{"formula": "MgNi2Sb2Ti", "sg": "I-42d, no. 122", "case": "Co dopant on a Ni site (CoNi), sublattice concentration 1/8", "experiment": "undoped MgNi2Sb2Ti (alloy, F-43m): band gap = 0.22 eV (thermal activation of electrical conductivity)", "xc": "DFT-HSE06", "computed maximum gap around the Fermi energy [eV]": 0.541, "computed energy of the lowest unoccupied state relative to the highest occupied state [eV]": 0.000}
{"formula": "Rb2AgTaS4", "sg": "Fddd", "case": "(010) surface, 13.5 Å film", "xc": "DFT (LDA)", "computed energy gap [eV]": 1.93}
{"formula": "Ni8Ta5", "sg": "R-3m, no. 166", "xc": "r2SCAN+rVV10", "E_f [eV per atom]": -0.22}
{"formula": "Nb2S7SeW2", "sg": "P3m1, no. 156", "case": "Sb dopant on a S site (SbS) (site 7 of 7), 4.76% Sb-doped", "xc": "r2SCAN+rVV10", "electronic DOS in a window of about ±0.4 eV centered on the Fermi energy [states/eV per atom]": 0.363}
{"formula": "Sc4BiS2", "sg": "P21/m", "case": "As substituting for Bi, 1 in 4", "xc": "r2SCAN+SOC", "electronic DOS in a window of about ±0.4 eV centered on the Fermi energy [states/eV per atom]": 0.548}
{"formula": "MnFe3Ni", "sg": "R3m", "case": "(11-20) surface, 6.1 Å film", "xc": "DFT-PBEsol", "remark": "doubtful", "mean NN distance [Å]": 2.378, "z_max − z_min of the slab's atomic positions [Å]": 5.087, "smallest interatomic separation [Å]": 2.349}
{"formula": "Ga4ScTa2", "sg": "I4/mmm, no. 139", "case": "(101) surface, 8.4 Å slab", "xc": "r2SCAN-L", "electronic DOS in a window of about ±0.2 eV centered on the Fermi energy [states/eV per atom]": 0.646}
{"formula": "YPd4Ga8", "sg": "I4/mmm", "xc": "DFT-PBEsol", "electronic DOS in a window of about ±0.4 eV centered on the Fermi energy [states/eV per atom]": 0.321, "G_H [GPa]": 48.15, "modulus of elasticity (Hill average) [GPa]": 127.7, "second-order elastic constant C11 [GPa]": 192.5, "second-order elastic constant C12 [GPa]": 99.30, "second-order elastic constant C13 [GPa]": 78.95}
{"formula": "AlHf4P", "sg": "I422, no. 97", "xc": "MACE-MPA-0 (machine-learned potential)", "mean atomic volume [Å³ per atom]": 19.0}
{"formula": "CuC4N2H4Cl2", "sg": "C2/m, no. 12", "case": "two-dimensional structure, 2L", "xc": "PBEsol+DMFT", "maximum PM-phase persistent d-shell moment [μB]": 0.758, "maximum short-time (τ = 0) d-shell moment [μB]": 0.887}
{"formula": "NiSbTi", "sg": "F-43m, no. 216", "case": "(110) surface, 8.3 Å slab", "xc": "DFT-r2SCAN", "mean NN distance [Å]": 2.482, "z_max − z_min of the slab's atomic positions [Å]": 6.658, "smallest interatomic separation [Å]": 2.377}
{"formula": "Ge2HfMoZr", "sg": "Cmmm, no. 65", "xc": "PET-OMat-S (machine-learned potential)", "transverse elastic wave velocity in the polycrystal [km/s]": 3.126, "θ_D from elastic constants [K]": 395.4}
{"formula": "MgP2Pt2Y", "sg": "P6_3/mmc, no. 194", "xc": "DFT-r2SCAN", "electronic DOS in a window of about ±0.4 eV centered on the Fermi energy [states/eV per atom]": 0.336}
{"formula": "O1-NiO2", "sg": "P-3m1", "case": "Sb substituting for Ni, 1 in 9", "xc": "HSE06+D3(BJ)", "computed maximum gap around the Fermi energy [eV]": 2.363, "computed energy of the lowest unoccupied state relative to the highest occupied state [eV]": 0.000}
{"formula": "Al3Ca2Rh", "sg": "R-3m, no. 166", "case": "Ta dopant on a Ca site (TaCa), sublattice concentration 1/8", "xc": "r2SCAN+SOC", "energy of substitution [eV]": 1.23}
{"formula": "Ge9Si3Sn4", "sg": "P1, no. 1", "case": "In dopant on a Ge site (InGe) (site 7 of 9), sublattice concentration 1/18", "xc": "DFT-HSE06", "remark": "doubtful", "energy of substitution [eV]": 0.73}
{"formula": "Ge3NTi5", "sg": "P6_3/mcm, no. 193", "case": "neutral N monovacancy (VN), 36 atoms per supercell", "xc": "DFT-HSE06", "electronic DOS in a window of about ±0.4 eV centered on the Fermi energy [states/eV per atom]": 0.432}
{"formula": "B8Co3Fe5", "sg": "Pmm2, no. 25", "xc": "DFT-HSE06", "remark": "doubtful: it includes the strain energy of another functional's geometry", "E_f [eV per atom]": -0.05}
{"formula": "Ag3AuLa3", "sg": "Imm2, no. 44", "xc": "DFT-r2SCAN", "unit-cell edge length a [Å]": 3.898, "unit-cell edge length b [Å]": 4.703, "unit-cell parameter c [Å]": 20.75, "ρ [g/cm^3]": 8.185, "mean NN distance [Å]": 2.961, "smallest interatomic separation [Å]": 2.734}
{"formula": "stannite Cu2HgSnSe4", "sg": "I-42m", "case": "Pb substituting for Cu, 1 in 8", "xc": "MS0", "remark": "doubtful: it includes the strain energy of another functional's geometry", "energy of substitution [eV]": 0.83}
{"formula": "SSe2Zn3", "sg": "Cm, no. 8", "case": "As dopant on a Se site (AsSe) (site 1 of 4), sublattice concentration 1/12", "xc": "r2SCAN+D3(BJ)-ATM", "energy of substitution [eV]": 2.28}
{"formula": "Al3Fe6HfZr2", "sg": "Immm, no. 71", "xc": "DFT-PBEsol", "mean atomic volume [Å³ per atom]": 13.3}
{"formula": "Br6K2SnSr", "sg": "R3, no. 146", "case": "Te dopant on a Br site (TeBr) (site 2 of 2), 16.7% Te-doped", "xc": "DFT-r2SCAN", "unit-cell parameter c [Å]": 17.37, "average of the 4 shortest interatomic distances from the doping site [Å]": 3.176, "volumetric strain based on volume per atom [%]": -6.440}
{"formula": "Ti5Pt4Pd", "sg": "P4/mmm", "case": "(110) surface, 3.9 Å film", "xc": "DFT-HSE06", "vacuum work function [eV]": 4.07}